DFT results

orthorhombic NbW2MoS8 (Pmm2); GFN1-xTB (tight binding); near-Fermi-level density of states (DOS, window half-width ≈ 0.4 eV) 0.298 states/eV per atom; polycrystalline shear modulus in the Voigt-Reuss-Hill approximation 27.23 GPa; Young's modulus (Voigt–Reuss–Hill average) 70.36 GPa; VRH Poisson's ratio 0.292
PbSn3O4, two-dimensional crystal; HSE06@PBE (remark: doubtful); EA 2.45 eV
Ni3O4 (Fd-3m); DFT (PBEsol); atomic volume 9.2 Å3/atom
InBN2 (P3m1); PET-OMAD-S (machine-learned potential) (remark: doubtful: the cell is unstable against strain in DFT); elastic constant C11 97.85 GPa; elastic constant C12 248.5 GPa; elastic constant C13 110.1 GPa; elastic constant C33 547.2 GPa; elastic constant C44 62.78 GPa
tetragonal ScInAlN3 (I4mm), +1.5% biaxial strain parallel to (001); DFT (PBEsol); unit-cell parameter a 3.197 Å; c-axis lattice parameter 12.98 Å; density 5.726 g/cm3; mean nearest-neighbour distance 2.057 Å; shortest N–neighbor distance in the first coordination shell 2.008 Å; distance from nitrogen to the furthest atom in its first coordination sphere 2.385 Å
monoclinic Ru2IrNiSi8 (P2/m), +0.5% biaxial strain parallel to (001); DFT (PBEsol); near-Fermi-level density of states (DOS, window half-width ≈ 0.4 eV) 0.424 states/eV per atom; strain energy per atom 0.241 meV per atom; average in-plane stress (tensile positive) 0.695 GPa
orthorhombic In2AlN3 (Cmc21), under 20 GPa; DFT (PBE); unit-cell parameter a 3.273 Å; unit cell dimension b 17.34 Å; c-axis lattice parameter 5.303 Å; density 6.593 g/cm3; mean nearest-neighbour distance 1.969 Å; shortest In–neighbor distance in the first coordination shell 2.074 Å
tetragonal HfTiO4 (I41md); TPSS (remark: doubtful); conduction-band effective mass 1.34 m_e
trigonal Zr3Mo2AlN6 (P3m1), -1.5% strain applied along the [0001] axis; DFT (PBEsol); atomic volume 10.6 Å3/atom
tetragonal Sr2NiWO6 (I4/m); MACE-MPA-0 (machine-learned potential); atomic volume 12.8 Å3/atom; vs measured: volume 12.22 Å³/atom (diffraction)
Zr2CS MAX phase, (11-20) biaxial strain, ε_∥ = +2.4%, ε_⊥ = 0; r2SCAN meta-GGA; calculated band-gap energy 0.00 eV; vs measured: unstrained Zr2CS (211 MAX phase, hexagonal, P63/mmc): band gap 0 eV (metallic, no gap)
α-Mg3Bi2; DFT (PBEsol); formation energy from the elements -0.24 eV per atom; vs measured: formation enthalpy -126.8 kJ/mol
trigonal CuBiSbCl (P3m1), under 0.5 GPa; PBE+D3(BJ) (remark: doubtful); hole effective mass (harmonic mean over directions) 0.191 m_e
trigonal Sc3InGa2N6 (P3m1); DFT (PBEsol); conduction-band effective mass 0.45 m_e
TaVSn2S6TeSe (P3m1); r2SCAN meta-GGA; near-Fermi-level density of states (DOS, window half-width ≈ 0.4 eV) 0.327 states/eV per atom; spin polarization near the Fermi level 35.60 %; largest atomic spin magnetic moment 1.408 μ_B
hexagonal MoTaS4 (P-6m2); rVV10 (remark: without LO-TO splitting); highest phonon wavenumber at q = 0 (without LO–TO splitting) 426 cm⁻¹
rhombohedral YAlO3 (R32); DFT (PBE); conduction-band effective mass 0.48 m_e
rhombohedral Hf2CSi (R-3m), (0001) biaxial strain, ε_∥ = +2%, ε_⊥ = 0; DFT (PBE) (remark: doubtful: the k-mesh, or the interpolation on it, may be too coarse); near-Fermi-level density of states (DOS, window half-width ≈ 0.2 eV) 0.408 states/eV per atom; average v_F 5.422 10⁵ m/s
LiNbO3-type ZnSnO3; DFT (PBEsol); density 6.861 g/cm3; mean nearest-neighbour distance 2.008 Å; unit-cell parameter a 5.273 Å; c-axis lattice parameter 13.99 Å; vs measured: a = 5.262, c = 14.003 Å (powder)
orthorhombic In3GaTe3Se (Immm); r2SCAN+rVV10 (remark: doubtful: it includes the strain energy of another functional's geometry); formation energy from the elements -0.37 eV per atom
orthorhombic Ho3CrB7 (Cmcm); DFT (PBE); atomic volume 11.4 Å3/atom; vs measured: volume 11.37 Å³/atom (diffraction)
Cs2SnBr3I3 (Fmm2), +2.4% biaxial strain in the (100) plane, other dimensions held; HSE06@PBE; calculated band-gap energy 1.44 eV; vs measured: unstrained Cs2SnBr3I3 (cubic, Fm-3m): band gap 1.43 eV
SrCuSb (P63/mmc), +1% uniaxial strain along [0001]; r2SCAN meta-GGA; strain energy per atom 0.500 meV per atom; uniaxial stress σ (positive in tension) 0.634 GPa
cuprite (Cu2O), +3% axial strain along [111] at fixed cross-section; PBE+D3; calculated band-gap energy 0.33 eV; vs measured: unstrained Cu2O (Pn-3m): band gap 2.1 eV (direct)